DFT results

B11 AuTi in P4/nmm, uniaxial [001] strain of +1.6% by r2SCAN => volume 16.9 Å³ per atom [expt.: unstrained AuTi (Pm-3m): volume = 17.23 Å³/atom (diffraction)]
Ti2ZrCaO7 in C2 by revTPSS => volume 14.3 Å³ per atom
MgMnCu4Zn2 in P4/mmm, -3% biaxial strain in the (100) plane by PET-OMat-S (machine-learned potential) => volume 12.9 Å³ per atom
SnHgAu2S2Te2 in Fmm2 by r2SCAN => volume 28.6 Å³ per atom
La2Au6Al in P-3m1 by PET-MAD-S 1.6 (machine-learned potential) => volume 21.6 Å³ per atom
WSBr4 in P-1 by HSE06+D3 => volume 33.2 Å³ per atom [expt.: WSBr4 (P21/c): volume = 29.21 Å³/atom (diffraction)]
rutile MgF2 in P42/mnm, biaxially strained by -2% in the (001) plane by r2SCAN+D3(BJ) => volume 10.3 Å³ per atom [expt.: unstrained MgF2 (P42/mnm): volume = 10.87 Å³/atom (diffraction)]
MgHg3Te4 in P-43m by HSE06 => volume 34.9 Å³ per atom
NbHfO4 in Pc by r2SCAN (remark: doubtful: differences from other cells or methods may come from unequal k-meshes, smearings or other settings) => volume 10.9 Å³ per atom
Mg3Ag5 in C2/m by HSE06 => volume 18.2 Å³ per atom
Ti3C in Cmcm by r2SCAN => volume 13.4 Å³ per atom
Ti3Nb2Cr2 in C2/m by PBEsol => volume 15.1 Å³ per atom